Computed values

At the DFT (PBEsol) level, Zn2InGaP2O2 (Pm) (1 + 1 superlattice) shows a volume of 16.6 Å³/atom.
At the SCAN level, S2Se2VZn2 (No. 81) (2 + 2 superlattice) shows a net magnetic moment of 0.14 μB/atom.
According to HSE03, SnTi3 (No. 223) has a density of states within about 0.4 eV of the Fermi level of 1.264 states/eV per atom.
At the DFT-LDA level, an ultrathin sheet of Ga2Mg2S5 (two layers, turned 180°, S over S) shows an electron affinity of 4.46 eV.
At the HSE03 level, BaCoFeP2 (No. 119) shows a calculated band gap of 0.00 eV.
At the DFT (r2SCAN) level, Cl2CrFIn (No. 123) shows a density of states within about 0.4 eV of the Fermi level of 0.150 states/eV per atom, a spin polarisation near the Fermi level of 99.89 % and a largest spin moment on one atom of 3.762 μB.
At the DFT (PBEsol) level, CaHgGe (P63/mmc) shows a volume of 23.7 Å³/atom.
According to DFT (r2SCAN), AgAuCa4O6 (No. 12) (2 + 2 superlattice) has a mean distance from Ag to its 4 nearest neighbours of 2.254 Å and a mean distance from Au to its 4 nearest neighbours of 2.207 Å.
At the DFT-LDA level, Al2Co2CuIn2Ni (No. 25) (1 + 1 superlattice) shows a net magnetic moment of 0.00 μB/atom.
According to MS-B86bl, C2Cr2GaSnV2 (No. 156) (1 + 1 superlattice) has a density of states within about 0.4 eV of the Fermi level of 0.607 states/eV per atom, a spin polarisation near the Fermi level of 2.42 % and a largest spin moment on one atom of 2.167 μB.
According to MACE-MPA-0 (machine-learned potential), Co3Mo4Nb2Ru3 (No. 25) (2 + 2 superlattice) has a formation energy of 0.16 eV/atom.
At the DFT (r2SCAN) level, GeHfSe8SiZr (No. 82) (1 + 1 superlattice) shows a volume of 22.5 Å³/atom.
At the DFT (r2SCAN) level, PtSn4-type IrSn4 shows a volume of 23.1 Å³/atom. Experiment gives IrSn4 (I41/acd) a volume of 22.66 Å³/atom (diffraction).
According to hybrid DFT (HSE06), AlFeLa2O6 (No. 166) (2 + 2 superlattice) has a net magnetic moment of 0.50 μB/atom.
According to hybrid DFT (HSE06), Zn2TeSe (I-42d) has a formation energy of -0.73 eV/atom.
At the DFT (r2SCAN) level, Ca2AgO3 (C2/m) shows a density of states within about 0.4 eV of the Fermi level of 0.185 states/eV per atom.
According to MACE-MPA-0 (machine-learned potential), PdCuIn2Bi (P3m1) has a shear modulus (Hill average) of 12.99 GPa, a Young's modulus (Hill average) of 36.51 GPa, an elastic constant C11 of 87.25 GPa, an elastic constant C12 of 63.18 GPa, an elastic constant C13 of 52.12 GPa and an elastic constant C33 of 75.31 GPa.
At the DFT (r2SCAN) level, C2CuRb (No. 131) shows a median energy of the optical transitions of 4.573 eV.
At the OFR2 level, In3Ir4Pb3 (No. 13) (2 + 2 superlattice) (remark: doubtful: it includes the strain energy of another functional's geometry) shows a formation energy of 0.03 eV/atom.
According to MS2, C49 Ge2Hf (remark: doubtful: it includes the strain energy of another functional's geometry) has a formation energy of -0.54 eV/atom.
At the DFT (r2SCAN) level, Ba2MgNZn (No. 123) shows a density of states within about 0.4 eV of the Fermi level of 0.632 states/eV per atom.
At the DFT-LDA level, Al4Co6FeNi (No. 47) (1 + 1 superlattice) (remark: doubtful: it includes the strain energy of another functional's geometry) shows a formation energy of -0.41 eV/atom.
At the HLE17 level, gamma′-Co3Nb shows a density of states within about 0.4 eV of the Fermi level of 1.020 states/eV per atom.
According to DFT (PBEsol), BaAg2As2 (I4/mmm) has a formation energy of -0.52 eV/atom.